Within DFT-PBE, MgTe in Fm$\bar{3}$m is found to have a density of 4.736 g/cm³, a mean distance to the nearest neighbour of 2.986 Å, a lattice constant a of 5.972 Å and a mean distance from Te to its 6 nearest neighbours of 2.986 Å. Experimentally, MgTe (wurtzite, P63mc) has a density of 3.86 g/cm³ (calculated (X-ray) density). Within DFT-r2SCAN, LaBiTe$_2$F$_2$ in P3m1 (2 + 2 superlattice) is found to have a density of 6.435 g/cm³, a mean distance to the nearest neighbour of 2.732 Å, a lattice constant a of 4.297 Å, a lattice constant c of 20.69 Å, a mean distance from Bi to its 3 nearest neighbours of 2.544 Å and a mean distance from La to its 3 nearest neighbours of 2.548 Å. YGaSc$_4$N$_6$ in P2/m (1 + 1 superlattice) was studied in DFT-PBE, where its density equals 4.944 g/cm³, its mean distance to the nearest neighbour equals 2.239 Å, its lattice constant a equals 5.578 Å, its lattice constant b equals 3.215 Å, its lattice constant c equals 7.915 Å and its β of the conventional cell equals 91.09 °. PtNiSiGe in P2$_1$ (2 + 2 superlattice) was studied in DFT (LDA), where its density equals 10.66 g/cm³, its mean distance to the nearest neighbour equals 2.349 Å, its lattice constant a equals 5.388 Å, its lattice constant b equals 5.823 Å, its lattice constant c equals 7.037 Å and its β of the conventional cell equals 90.06 °. ordered GaSb$_{0.5}$As$_{0.5}$ in P$\bar{4}$m2 (3 + 3 superlattice) was studied in DFT-PBEsol, where its density equals 5.465 g/cm³, its mean distance to the nearest neighbour equals 2.541 Å, its lattice constant a equals 4.172 Å, its lattice constant c equals 17.60 Å, its mean distance from Sb to its 4 nearest neighbours equals 2.612 Å and its mean distance from As to its 4 nearest neighbours equals 2.491 Å. Within DFT-PBE, Pt$_2$NiPdGe$_4$ in Pm (1 + 1 superlattice) is found to have a density of 10.94 g/cm³, a mean distance to the nearest neighbour of 2.470 Å, a lattice constant a of 5.705 Å, a lattice constant b of 3.657 Å, a lattice constant c of 6.155 Å and a β of the conventional cell of 90.12 °. In2Al2PNSb2 in P3m1 (2 + 2 superlattice) was studied in DFT-PBE, where its density equals 4.678 g/cm³, its mean distance to the nearest neighbour equals 2.349 Å, its lattice constant a equals 4.151 Å, its lattice constant c equals 27.22 Å, its mean distance from N to its nearest neighbour equals 1.868 Å and its mean distance from P to its nearest neighbour equals 2.382 Å. Within DFT-PBEsol, ScGaAl2O6 in Cm (1 + 1 superlattice) is found to have a density of 4.163 g/cm³, a mean distance to the nearest neighbour of 1.840 Å, a lattice constant a of 12.27 Å, a lattice constant b of 3.048 Å, a lattice constant c of 5.796 Å and a β of the conventional cell of 103.1 °. Na$_6$BiP in P$\bar{6}$m2 (1 + 1 superlattice) was studied in DFT-PBEsol, where its density equals 2.933 g/cm³, its mean distance to the nearest neighbour equals 2.946 Å, its lattice constant a equals 5.181 Å, its lattice constant c equals 9.203 Å, its mean distance from Bi to its 11 nearest neighbours equals 3.260 Å and its mean distance from P to its 11 nearest neighbours equals 3.162 Å. Yb$_2$RbTlS$_2$Se$_2$ in R3m (2 + 2 superlattice) was studied in DFT-PBEsol, where its density equals 6.765 g/cm³, its mean distance to the nearest neighbour equals 2.864 Å, its lattice constant a equals 4.037 Å, its lattice constant c equals 89.51 Å, its mean distance from Tl to its 6 nearest neighbours equals 3.123 Å and its mean distance from Rb to its 6 nearest neighbours equals 3.327 Å. Within DFT (LDA), HfScN$_2$ in P4/nmm (2 + 2 superlattice) is found to have a density of 9.496 g/cm³, a mean distance to the nearest neighbour of 2.184 Å, a lattice constant a of 3.144 Å, a lattice constant c of 8.900 Å, a mean distance from Sc to its 6 nearest neighbours of 2.227 Å and a mean distance from Hf to its 6 nearest neighbours of 2.221 Å. Within PBE+D3(BJ), Hf2S2TeSe in P3m1 (4 + 4 superlattice) is found to have a density of 7.257 g/cm³, a mean distance to the nearest neighbour of 2.613 Å, a lattice constant a of 3.690 Å, a lattice constant c of 48.72 Å, a mean distance from Se to its 3 nearest neighbours of 2.675 Å and a mean distance from Te to its 3 nearest neighbours of 2.876 Å. Within DFT-PBE, AlAg in P4/nmm (2 + 2 superlattice) is found to have a density of 6.584 g/cm³, a mean distance to the nearest neighbour of 2.840 Å, a lattice constant a of 2.871 Å, a lattice constant c of 8.250 Å, a mean distance from Al to its 12 nearest neighbours of 2.862 Å and a mean distance from Ag to its 12 nearest neighbours of 2.912 Å. Within DFT-PBEsol, Zr2NiPtGe2 in P-4m2 (4 + 4 superlattice) is found to have a density of 9.001 g/cm³, a mean distance to the nearest neighbour of 2.583 Å, a lattice constant a of 4.216 Å, a lattice constant c of 24.14 Å, a mean distance from Pt to its 8 nearest neighbours of 2.637 Å and a mean distance from Ni to its 8 nearest neighbours of 2.549 Å. HfTaCN in R3m was studied in DFT-PBE, where its density equals 13.87 g/cm³, its mean distance to the nearest neighbour equals 2.238 Å, its lattice constant a equals 3.190 Å, its lattice constant c equals 15.71 Å and its mean distance from Ta to its 6 nearest neighbours equals 2.243 Å. Within DFT-PBEsol, ZrVRe in Imma is found to have a density of 11.01 g/cm³, a mean distance to the nearest neighbour of 2.742 Å, a lattice constant a of 5.198 Å, a lattice constant b of 5.202 Å, a lattice constant c of 7.329 Å and a mean distance from Zr to its 16 nearest neighbours of 3.079 Å. Within DFT-PBE, V$_2$TaTiC$_4$ in P2/c (2 + 2 superlattice) is found to have a density of 7.981 g/cm³, a mean distance to the nearest neighbour of 2.111 Å, a lattice constant a of 5.243 Å, a lattice constant b of 6.070 Å, a lattice constant c of 5.254 Å and a β of the conventional cell of 109.5 °. Within DFT-PBEsol, ordered ZnAl$_{0.5}$In$_{0.5}$PS in R3m (1 + 1 superlattice) is found to have a density of 3.911 g/cm³, a mean distance to the nearest neighbour of 2.348 Å, a lattice constant a of 3.919 Å, a lattice constant c of 38.17 Å, a mean distance from In to its 4 nearest neighbours of 2.470 Å and a mean distance from Al to its 4 nearest neighbours of 2.357 Å. Within DFT-PBEsol, TaSnC2 in P63mc is found to have a density of 8.896 g/cm³, a mean distance to the nearest neighbour of 2.100 Å, a lattice constant a of 3.447 Å, a lattice constant c of 11.74 Å and a mean distance from Sn to its 4 nearest neighbours of 2.190 Å. Hf2CN in P4/nmm (4 + 4 superlattice) was studied in DFT-PBE, where its density equals 13.12 g/cm³, its mean distance to the nearest neighbour equals 2.266 Å, its lattice constant a equals 3.244 Å, its lattice constant c equals 18.42 Å, its mean distance from N to its 6 nearest neighbours equals 2.297 Å and its mean distance from C to its 6 nearest neighbours equals 2.298 Å. SrGa2 in I41/amd was studied in DFT-r2SCAN, where its density equals 5.006 g/cm³, its mean distance to the nearest neighbour equals 2.824 Å, its lattice constant a equals 4.435 Å, its lattice constant c equals 15.31 Å and its mean distance from Ga to its 3 nearest neighbours equals 2.557 Å. Cu$_2$ScGaO$_4$ in P$\bar{6}$m2 (2 + 2 superlattice) was studied in DFT-PBEsol, where its density equals 5.413 g/cm³, its mean distance to the nearest neighbour equals 1.883 Å, its lattice constant a equals 3.085 Å, its lattice constant c equals 22.75 Å, its mean distance from Sc to its 6 nearest neighbours equals 2.074 Å and its mean distance from Ga to its 6 nearest neighbours equals 2.029 Å. Ag$_5$CuInSn in Pmm2 (1 + 1 superlattice) was studied in DFT-PBE, where its density equals 9.409 g/cm³, its mean distance to the nearest neighbour equals 2.917 Å, its lattice constant a equals 4.732 Å, its lattice constant b equals 5.995 Å, its lattice constant c equals 5.203 Å and its mean distance from Sn to its 12 nearest neighbours equals 2.966 Å. Within DFT-PBE, YTaO$_4$ in I$\bar{4}$m2 is found to have a density of 6.162 g/cm³, a mean distance to the nearest neighbour of 2.028 Å, a lattice constant a of 4.017 Å, a lattice constant c of 11.15 Å and a mean distance from Ta to its 6 nearest neighbours of 2.013 Å. In the lab, YTaO4 (phase not stated) shows a density of 7.5 g/cm³ (Nb-activated phosphor). kesterite Cu2ZnSnSe4 in I-4 was studied in DFT-PBEsol, where its density equals 5.730 g/cm³, its mean distance to the nearest neighbour equals 2.421 Å, its lattice constant a equals 5.664 Å, its lattice constant c equals 11.33 Å and its mean distance from Se to its 4 nearest neighbours equals 2.456 Å. Measurements on Cu2ZnSnSe4 (I-4) find a density of 5.67 g/cm³ and a = 5.68, c = 11.36 Å. Within DFT-PBEsol, ordered Sc$_{0.5}$Al$_{0.5}$BN$_2$ in P3m1 (2 + 2 superlattice) is found to have a density of 3.454 g/cm³, a mean distance to the nearest neighbour of 1.667 Å, a lattice constant a of 2.921 Å, a lattice constant c of 19.46 Å, a mean distance from Al to its 4 nearest neighbours of 1.838 Å and a mean distance from Sc to its 4 nearest neighbours of 1.998 Å. SrTiO3 in P4mm was studied in DFT-PBE, where its density equals 4.944 g/cm³, its mean distance to the nearest neighbour equals 2.080 Å, its lattice constant a equals 3.934 Å, its lattice constant c equals 3.981 Å and its mean distance from Sr to its 12 nearest neighbours equals 2.795 Å. Experiment gives SrTiO3 (cubic, Pm-3m) a density of 5.11 g/cm³. NbMoNi$_6$ in P2$_1$/m (2 + 2 superlattice) was studied in DFT-PBE, where its density equals 9.260 g/cm³, its mean distance to the nearest neighbour equals 2.511 Å, its lattice constant a equals 4.497 Å, its lattice constant b equals 4.250 Å, its lattice constant c equals 10.15 Å and its β of the conventional cell equals 90.01 °. Within PBE+D3(BJ), ZrSnSe$_4$ in P2/m is found to have a density of 5.784 g/cm³, a mean distance to the nearest neighbour of 2.697 Å, a lattice constant a of 5.974 Å, a lattice constant b of 3.772 Å, a lattice constant c of 6.705 Å and a β of the conventional cell of 92.20 °. MoSeTe in P$\bar{6}$m2 was studied in PBE+D3(BJ), where its density equals 7.672 g/cm³, its mean distance to the nearest neighbour equals 2.625 Å, its lattice constant a equals 3.384 Å, its lattice constant c equals 13.21 Å and its mean distance from Mo to its 6 nearest neighbours equals 2.625 Å. Within DFT-PBEsol, ordered GaP$_{0.5}$Sb$_{0.5}$ in Cm is found to have a density of 5.045 g/cm³, a mean distance to the nearest neighbour of 2.439 Å, a lattice constant a of 15.09 Å, a lattice constant b of 4.072 Å, a lattice constant c of 7.049 Å and a β of the conventional cell of 117.3 °. Ni4SbPAs2 in Pmm2 (1 + 1 superlattice) was studied in DFT-PBEsol, where its density equals 7.841 g/cm³, its mean distance to the nearest neighbour equals 2.370 Å, its lattice constant a equals 3.628 Å, its lattice constant b equals 4.964 Å, its lattice constant c equals 6.319 Å and its mean distance from P to its 6 nearest neighbours equals 2.344 Å.